GGA-PBE run on rhombohedral RhCo (space group R-3m, No. 166), (10-10) facet, 4.6 Å film finished: total magnetic moment per atom = 1.42 μB/atom
LAK run on cubic Fe7Co (space group Im-3m, No. 229) finished: total magnetic moment per atom = 2.56 μB/atom
revTPSS run on cubic cobalt (space group Fm-3m, No. 225) finished: total magnetic moment per atom = 1.72 μB/atom [experiment: saturation moment per atom 1.7 μB (fcc, approximate value)]
GGA-PBEsol run on MnFeSe2 (space group P-4m2) finished: total magnetic moment per atom = 0.81 μB/atom
GGA-PBE run on hexagonal CoPd (space group P-6m2, No. 187) finished: total magnetic moment per atom = 1.13 μB/atom [experiment: CoPd (phase not stated): saturation moment per atom 1.16 μB]
r²SCAN run on hexagonal NiAg (space group P-6m2, No. 187), (11-20) facet, 6.7 Å film (remark: doubtful) finished: total magnetic moment per atom = 0.30 μB/atom
vdW-DF-cx run on Co2AgCu (space group Cm) finished: total magnetic moment per atom = 0.78 μB/atom
DFT-LDA run on rhombohedral RuFeBr6 (space group R3, No. 146), atomically thin sheet, 1 layer finished: total magnetic moment per atom = 0.63 μB/atom
GGA-PBEsol run on monoclinic MnCoSb4 (space group P2/m, No. 10), (110) facet, 8.6 Å film finished: total magnetic moment per atom = 0.41 μB/atom
DFT-LDA run on tetragonal Fe2CoNi (space group P4/mmm, No. 123), (110) facet, 4.0 Å film finished: total magnetic moment per atom = 1.97 μB/atom
GGA-PBE run on monoclinic CoCu (space group C2/m, No. 12), (100) facet, 12.3 Å film finished: total magnetic moment per atom = 0.82 μB/atom
GGA-PBEsol run on W2MoCrN4 (space group Cm), (010) surface, 4.2 Å film finished: total magnetic moment per atom = 0.11 μB/atom
PBEsol+U run on tetragonal ZnCdCu2F8 (space group I422, No. 97) finished: total magnetic moment per atom = 0.17 μB/atom
GGA-PBEsol run on HoS (space group Fm-3m) finished: total magnetic moment per atom = 1.65 μB/atom
GGA-PBE run on monoclinic Mn2P2S3Te3 (space group Cm, No. 8) finished: total magnetic moment per atom = 0.91 μB/atom
optB88-vdW run on CoFe, (010) surface slab, about 10 Å thick ({110} on the underlying cubic axes), with Ru for the outermost Fe finished: total magnetic moment per atom = 1.79 μB/atom
GGA-PBEsol run on orthorhombic ScCoSn (space group Fmmm, No. 69) finished: total magnetic moment per atom = 0.00 μB/atom
GGA-PBE run on Cs2MoTlF6 (space group Fm-3m) finished: total magnetic moment per atom = 0.30 μB/atom
GGA-PBE run on Fe3C, (100) film, about 8 Å thick, with Ru for the outermost Fe finished: total magnetic moment per atom = 1.28 μB/atom
GGA-PBEsol run on trigonal RuCo3Ni2 (space group P3m1, No. 156), (11-20) facet, 5.1 Å film finished: total magnetic moment per atom = 1.13 μB/atom
GGA-PBE run on cubic Ni2MnIn (space group Fm-3m, No. 225), (110) facet, 8.4 Å film finished: total magnetic moment per atom = 1.09 μB/atom
vdW-DF-cx run on monoclinic TiMnIr2Br12 (space group C2, No. 5) finished: total magnetic moment per atom = 0.31 μB/atom
BLYP run on MnCoPdNi (space group Pmm2), (110) surface, 8.5 Å film finished: total magnetic moment per atom = 1.60 μB/atom
GGA-PBE run on hexagonal GdH3O3 (space group P63/m, No. 176) finished: total magnetic moment per atom = 1.00 μB/atom [experiment: saturation moment per atom 0.9986 μB (powder, in a saturating field, 2 K, SQUID magnetisation)]